{"compound": "RbPbIrH6 (rubidium lead iridium hydride)", "space_group": "P3m1", "method": "DFT (LDA)", "volume per atom [Å3/atom]": 13.0}
{"compound": "Ti2C (titanium carbide)", "space_group": "P-31m", "method": "optPBE-vdW", "volume per atom [Å3/atom]": 13.2}
{"compound": "ZrAuGe", "space_group": "P-6m2", "method": "DFT (PBEsol)", "volume per atom [Å3/atom]": 17.9}
{"compound": "calcite-type GaBO3", "method": "DFT (PBEsol)", "volume per atom [Å3/atom]": 8.6, "observed": "volume = 8.53 Å³/atom (100 K, diffraction)"}
{"compound": "TiNb2Mo5 intermetallic", "space_group": "I4/mmm", "method": "r2SCAN+SOC", "volume per atom [Å3/atom]": 16.1}
{"compound": "Mg2CdHgZn2Te6", "space_group": "P2", "method": "hybrid DFT (HSE06)", "volume per atom [Å3/atom]": 29.1}
{"compound": "Ag3AsSe4", "space_group": "P-43m", "method": "DFT (r2SCAN)", "volume per atom [Å3/atom]": 26.2}
{"compound": "Ca2Rh3As", "space_group": "R-3m", "system": "+0.5% biaxial strain in the (0001) plane", "method": "mBEEF", "volume per atom [Å3/atom]": 17.6}